First-principles data

Fe4GaS8 (space group F-43m) by PET-OMat-S (machine-learned potential) (remark: not the ground state) → average volume per atom 16.5 Å3/atom
Sn₂Ge₃Si₇ (space group Cm, #8) by GFN1-xTB (tight binding) → average volume per atom 23.9 Å3/atom
ordered Zr₀.₅Ti₀.₅O₂ (space group P2₁, #4), +3% [010] uniaxial strain by LDA → average volume per atom 10.3 Å3/atom
KScHf2O6 (space group P4/mmm) by MACE-MPA-0+D3(BJ) (machine-learned potential) → average volume per atom 13.3 Å3/atom
AlBNSb (space group Pmm2, #25) by PET-OMat-S (machine-learned potential) → average volume per atom 15.0 Å3/atom
ordered TaW₀.₅Mo₀.₅Se₄ (space group Pmm2, #25), biaxially strained by +1.2% in the (010) plane by LDA → average volume per atom 20.7 Å3/atom
ordered In₀.₅Ga₀.₂₅Al₀.₂₅As (space group R3m, #160), -0.75% [0001] uniaxial strain by SevenNet-0 (machine-learned potential) → average volume per atom 26.5 Å3/atom
HfTiCSi (space group R3m, #160), pressurized to 6 GPa by SevenNet-0 (machine-learned potential) → average volume per atom 13.9 Å3/atom
NbRu (space group P4/mmm) by PBE → average volume per atom 15.9 Å3/atom [measured: volume 15.21 Å³/atom (diffraction)]
SnSSe (space group C2/m, #12) by PBE+D3(BJ) → average volume per atom 24.1 Å3/atom
rocksalt cadmium telluride by r2SCAN → average volume per atom 28.2 Å3/atom [measured: CdTe (F-43m): volume 34.01 Å³/atom (diffraction)]
ordered ZrW₀.₅Mo₀.₅N₂ (space group Cm, #8), biaxially strained by +0.5% in the (001) plane by PET-OMAD-S (machine-learned potential) → average volume per atom 11.0 Å3/atom